crystal	space group	system	functional	remark	result	lab value
monoclinic Ti₄CN₃	C2/m	biaxially strained by +1% in the (010) plane	PBE	-	atomic volume 9.9 Å³/atom	-
rhombohedral CuAlSe₂	R3̄m	-	PET-OMat-S (machine-learned potential)	-	atomic volume 22.5 Å³/atom	CuAlSe2 (I-42d): volume 21.54 Å³/atom (diffraction)
tetragonal YAgTe₂	P4̄2₁m	uniaxial strain ∥ [110]: +2%, transverse dimensions constant	PBE0@PBE	-	calculated minimum direct band gap 2.362 eV	-
trigonal NaCuCl₂	P3m1	-	PBE+SOC	doubtful	harmonic average of the effective mass of holes over crystal directions 1.476 m₀	-
In6Te3SeS2	-	sheet	LDA	doubtful	E_vac − E_VBM 5.81 eV	-
rhombohedral ScRuFe₂O₆	R3	-	MS2	-	net magnetization 0.10 μB per atom	-
monoclinic ZrSSe	C2/m	[010] axis strained uniaxially by +0.75%	HSE06@PBE	-	calculated minimum direct band gap 1.330 eV	-
trigonal InGa₃Al₂N₆	P3m1	-	PBE	-	calculated minimum direct band gap 1.094 eV	-
monoclinic SnPtS₄	P2/m	-	PBE+D3(BJ)	doubtful	static k value 17.2	-
BaSrZr2O6	P4/mmm	+1.5% biaxial strain in the (001) plane, other dimensions held	rVV10	-	calculated bandgap 3.13 eV	-
spinel Na₂WO₄	-	at 10 gigapascals	HSE06@PBE	-	calculated minimum direct band gap 6.989 eV	-
orthorhombic Ca₄FeWO₈	Cmmm	-	r2SCAN	-	net magnetization 0.00 μB per atom	-